First-principles data

Experiment gives MgB2 (P6/mmm) a formation enthalpy of -55.66 kJ/mol, or -0.1923 eV/atom (calorimetry). GGA-PBE predicts that AlB2-type MgB2 [P6/mmm] has a formation energy of -0.13 eV/atom.

r²SCAN gives RuWMo2 [Fm-3m] a formation energy of 0.20 eV/atom.

PW91 predicts that AlNbC2 [R-3m] has a formation energy of -0.13 eV/atom.

PET-OMAD-S (machine-learned potential) gives ordered In0.75Al0.25Sb [P-43m] a formation energy of -0.08 eV/atom.

GGA-PBE gives VZr2CN2 [P3m1] a formation energy of -1.25 eV/atom.

r²SCAN predicts that TiTaC2 [I41/amd] has a formation energy of -0.97 eV/atom.

DFT-LDA predicts that LuAsO3 [R-3c] (remark: doubtful: it includes the strain energy of another functional's geometry) has a formation energy of -2.25 eV/atom.

GGA-PBE gives InAl2SbAs2 [I-4m2] a formation energy of -0.28 eV/atom.